First-principles data

Compound	Space group	Case	Functional	Remark	Result	experiment
BeIn2SiN4	#121	-	LDA	-	calculated Eg 1.48 eV	-
Rb5NaS2Te	#123	-	HISS	-	Hill shear modulus 4.70 GPa; E_Hill 12.61 GPa; elastic stiffness constant C11 25.80 GPa; elastic stiffness constant C12 3.15 GPa; elastic stiffness constant C13 8.03 GPa; elastic stiffness constant C33 30.11 GPa	-
WMnFeAl	#216	(001) biaxial strain, ε = -1%	HSE06	-	frequency of the lowest Γ-point optical mode (negative values denote imaginary frequencies) 189.8 cm⁻¹	-
ZnZrNi2	#123	fixed MgZrNi2 cell	GGA-PBEsol	without LO-TO splitting	highest Γ-point phonon frequency 173 cm⁻¹	-
Nb3Ta4Mo	#123	-	GGA-PBEsol	-	bulk modulus 206 GPa	-
Pb2ZnO2I2	C2/m	-	GW (G₀W₀@r2SCAN)	-	calculated minimum direct band gap 3.476 eV	-
10H-SiC	#156	(10-10) biaxial strain, ε = -0.5%	LDA	-	calculated minimum direct band gap 3.131 eV	unstrained SiC (3C, F-43m): smallest direct gap 6.0 eV (298 K)
CdHg4SeTe4	#160	(11-20) biaxial strain, ε = +4.5%	HSE12s	-	average volume per atom 36.0 Å3/atom	-
Be2Zn2STe3	#25	-	r²SCAN	-	CBM effective mass 0.33 m_e	-
Li3TaO4	#12	(001) biaxial strain, ε = -2%	GGA-PBEsol	without LO-TO splitting	highest Γ-point phonon frequency 745 cm⁻¹	-
Ba2CaSb2	#164	-	PET-MAD-S 1.6 (machine-learned potential)	-	Hill shear modulus 13.34 GPa; E_Hill 34.73 GPa; elastic stiffness constant C11 50.15 GPa; elastic stiffness constant C12 26.86 GPa; elastic stiffness constant C13 16.48 GPa; elastic stiffness constant C33 44.84 GPa	-
HfIrSi2	#31	-	PET-OMat-S (machine-learned potential)	-	bulk modulus 176 GPa	-
CdBe4S2Se3	#44	+3% strain applied along the [010] axis	CAM-B3LYP	-	calculated Eg 5.99 eV	-
Hf4CN3	Pmmm	-	AM05	-	ΔEf -1.83 eV per atom	-
CuSi	#71	external pressure of 2.5 GPa	GGA-PBEsol	without LO-TO splitting	highest Γ-point phonon frequency 435 cm⁻¹	-
CuHg2GaTeS3	#8	-	HSEsol	-	harmonic average of the effective mass of holes over crystal directions 0.214 m_e; formation energy referenced to the I-42m phases of CuHg2GaTe4 and CuHg2GaS4 26.41 meV atom⁻¹	-
ordered Hf0.75Ti0.25O2	#12	under biaxial strain of -2.4% in the (001) plane, other dimensions fixed	GGA-PBEsol	without LO-TO splitting	highest Γ-point phonon frequency 840 cm⁻¹	-
Ti2Sn3S7Se3	#156	uniaxially strained by +1.5% along [11-20], zero transverse strain	rVV10	-	uniaxial stress (tension positive) 1.608 GPa	-
CaTi2Se5	#5	-	vdW-DF3-opt1	-	calculated Eg 0.00 eV	-
MoFe2AlN	#123	-	GGA-PBEsol	-	frequency of the lowest Γ-point optical mode (negative values denote imaginary frequencies) 113.8 cm⁻¹	-
GaAs	-	-	GGA-PBEsol	without LO-TO splitting	highest Γ-point phonon frequency 262 cm⁻¹	highest zone-centre phonon 267.5 cm⁻¹ (zone-centre TO phonon)
FeVF6	#225	fixed FeNbF6 cell	r²SCAN	doubtful: the cells may be in different spin or electronic states, so their differences needn't come from the stated change	frequency of the lowest Γ-point optical mode (negative values denote imaginary frequencies) -957.1 cm⁻¹	-
LiO2Cl	#63	-	HSE06+D3	-	average volume per atom 13.9 Å3/atom	LiO2Cl (P42/ncm): volume 14.35 Å³/atom (293 K, diffraction)
CdZn7S6Se2	P3m1	-	r²SCAN	-	cell length a 3.893 Å; unit-cell parameter c 25.64 Å; D_calc 4.542 g/cm³; mean NN distance 2.358 Å	-
Ti3Cu2Al3	#156	-	EAM (force field)	-	elastic stiffness constant C11 42.53 GPa; elastic stiffness constant C12 124.0 GPa; elastic stiffness constant C13 46.21 GPa; elastic stiffness constant C33 143.0 GPa; elastic stiffness constant C44 -11.42 GPa	-
BaSrLa4Zn2O10	#97	-	SevenNet-l3i5+D3(BJ) (machine-learned potential)	-	average volume per atom 15.0 Å3/atom	-
CaMgIn2	#225	-	PET-OMAD-S (machine-learned potential)	-	longitudinal sound velocity vl (polycrystalline) 3.398 km/s; aggregate shear-wave velocity VS 1.681 km/s; ΘD (elastic) 194.0 K	-
BiAlO2S	#99	-	HISS	-	frequency of the lowest Γ-point optical mode (negative values denote imaginary frequencies) 120.3 cm⁻¹	-
Rb2TiCl4Br2	#139	(001) biaxial strain, ε = +0.8%	GGA-PBEsol	without LO-TO splitting	highest Γ-point phonon frequency 330 cm⁻¹	-
YAlSi	#63	-	HSE06	-	calculated Eg 0.00 eV	-
CuAu-ordered InCuS2	-	-	PET-OMAD-S (machine-learned potential)	-	bulk modulus 73 GPa	InCuS2 (chalcopyrite, I-42d): bulk modulus 71.1 GPa
ordered SrMg0.5Zn0.5	#123	strained +2.25% in shear between [100] and [001]	PET-OMat-S (machine-learned potential)	without LO-TO splitting	highest Γ-point phonon frequency 161 cm⁻¹	-